r²SCAN run on Laves phase RbBi2 finished: lattice constant a = 9.645 Å; vs expt.: a = 9.586 Å (cubic MgCu2-type Laves phase, time-of-flight neutron powder diffraction)
PBE run on LaCuSbO (P4/nmm), Ge at the Sb position, 25% Ge substitution finished: lattice constant a = 4.234 Å, unit-cell parameter c = 8.901 Å, ⟨d⟩ from the doped site to its 4 NNs = 2.407 Å, change in average atomic volume = -4.391 %